formula	space group	case	functional	calculated band gap Eg [eV]	experiment
NTe	No. 63	-	HSE06	0.00	-
C18H16S2	No. 14	-	RS-DDH	4.67	-
N3TiVZr	No. 156	biaxially strained by -1.5% in the (11-20) plane	PBEsol	0.00	-
B2Fe5Zr	No. 71	NSP calculation	HSE06	0.00	-
Li5HF4	R-3m	+4.5% biaxial strain in the (0001) plane, other dimensions held	SG4	4.88	-
AsCuNb6P	No. 174	biaxially strained by +1.2% in the (0001) plane	PBEsol	0.00	-
CuF4Sr	No. 140	-	r2SCANh	4.12	-
CsPrS2	R-3m	at 1 GPa	HSE06	0.00	-
AuPdS4V2	No. 149	ε = +1% along [0001], all other strain components zero	r2SCAN	0.00	-
LiRhSiZr	No. 216	-	HSEsol	2.23	-
MoPdPt	No. 65	-	r2SCAN	0.00	-
WCo4Al	F-43m	-	PBEsol+SOC	0.00	-
trirutile MgO6Ta2	-	biaxially strained by -3% in the (001) plane	HSE06	4.65	unstrained MgO6Ta2 (P42/mnm): band gap = 4.28 eV (absorption edge in optical transmission)
Al2Ga2InSb5	No. 1	-	r2SCAN	0.81	-
Al2Ti2W	No. 12	at p = 5 GPa	BEEF-vdW	0.00	-
F6Rb3Sb	No. 146	biaxially strained by -2% in the (0001) plane	PBEsol+D3(BJ)	4.35	-